DFT results

DFT-HSE06 run on RbZn4As3 in P4/mmm finished: calculated minimum direct band gap = 0.721 eV [measured: band gap 0.58 eV (polycrystal, Arrhenius fit of intrinsic resistivity above 595 K)]
PBE0 run on CdGeNAs in No. 156 finished: calculated minimum direct band gap = 1.116 eV
HSE06@PBE run on ZnMg₅S₆ in No. 12, -1% uniaxial strain along [100] finished: calculated minimum direct band gap = 3.263 eV
HSE06@PBE run on Zn₂SSe in No. 156, +3% biaxial strain in the (0001) plane finished: calculated minimum direct band gap = 2.305 eV
HSE03 run on YAgCs₂F₆ in No. 225 finished: calculated minimum direct band gap = 5.249 eV
HSE06@PBE run on ZnCd₂Te₃ in No. 44, -1% biaxial strain in the (010) plane finished: calculated minimum direct band gap = 1.594 eV
DFT-PBEsol run on V₂BiYO₈ in No. 119, +1.5% biaxial strain in the (110) plane finished: calculated minimum direct band gap = 2.986 eV [measured: unstrained Bi0.5Y0.5VO4 (alloy, I41/amd): band gap 2.7 eV (diffuse reflectance onset)]
HSE06@PBE run on germanium difluoride (GeF₂) in No. 19, -4.5% biaxial strain in the (100) plane finished: calculated minimum direct band gap = 5.584 eV